Calculated properties

BaFI (F-43m) by DFT (PBEsol) => theoretical band gap 4.69 eV
MoWS4, 2D slab by HSE06@PBE => theoretical band gap 2.40 eV
Nb6CN2 (P-31m), P-31m order with 33% unlike pairs by WC => theoretical band gap 0.00 eV
IrTiO4 (P2_1/c, #14), uniaxially strained by -1.5% along [001], zero transverse strain by DFT (PBE) => theoretical band gap 0.00 eV
β1-ZnNi, +3% axial strain in the [100] direction by DFT-LDA => theoretical band gap 0.00 eV
In4Se3S (P3m1) by r2SCAN+rVV10 => theoretical band gap 0.79 eV
Zn2Hg3Pb3Se8 (Cmm2, #35) by DFT (r2SCAN) => theoretical band gap 0.56 eV
antimony sesquioxide (P-3m1, #164) by PBE0 => theoretical band gap 1.71 eV [expt.: Sb2O3 (senarmontite, Fd-3m): band gap = 4.2 eV]
AlGaIn2SbAs3 (Cm, #8) by PBEsol+D3(BJ) => theoretical band gap 0.00 eV
SrTiO3 (P4/mbm), +1.6% biaxial strain in the (110) plane by B3LYP => theoretical band gap 3.54 eV [expt.: unstrained SrTiO3 (perovskite): band gap = 3.2 eV (approximate value)]
bismuth oxyselenide (I4/mmm, #139), +3.6% biaxial (110) strain at constant perpendicular cell length by DFT (PBEsol) => theoretical band gap 0.24 eV
HgCdS2 (P3m1, #156), -2% axial strain in the [11-20] direction by DFT (PBEsol) (remark: doubtful: the gap is so narrow that the bands may be crossed or inverted) => theoretical band gap 0.03 eV
TiSi7C8 (P3m1) by hybrid DFT (HSE06) => theoretical band gap 1.55 eV
Pb2TeS5 (C2/c) by HSE06@PBE => theoretical band gap 0.89 eV
TiHfS4 (P-3m1, #164) by DFT-LDA (remark: doubtful: the gap is so narrow that the bands may be crossed or inverted) => theoretical band gap 0.02 eV
Ag3KSe2 (C2/m, #12), +3% biaxial (010) strain at constant perpendicular cell length by DFT (PBE) => theoretical band gap 0.00 eV [expt.: unstrained Ag3KSe2 (C2/m): band gap = 1.0 eV (powder, UV-vis spectroscopy)]
Ti3SiO8 (C2/m, #12) by GW (G0W0@PBE) => theoretical band gap 2.82 eV
AlGa2InP4 (Cm, #8), +2% biaxial (010) strain at constant perpendicular cell length by HSE06@PBE => theoretical band gap 1.83 eV
Sn2HfS6 (C2/m, #12), at 4.5 GPa by DFT (PBEsol) => theoretical band gap 0.00 eV
ZnMg3O4 (R-3m, #166) by GW (G0W0@PBE) => theoretical band gap 5.12 eV
GaAl3P3As (Cm), +2% biaxial strain in the (001) plane by HSE06@PBE => theoretical band gap 1.95 eV
iron monosulfide, 2D slab, uniaxially strained in-plane by -0.75%, normal to a shortest lattice vector by optB88-vdW => theoretical band gap 0.00 eV
molybdenum(IV) selenide, 2D slab by HSE03 => theoretical band gap 1.74 eV
Th3B2C3 (P2/m, #10), +1% axial strain in the [001] direction by DFT (r2SCAN) => theoretical band gap 0.00 eV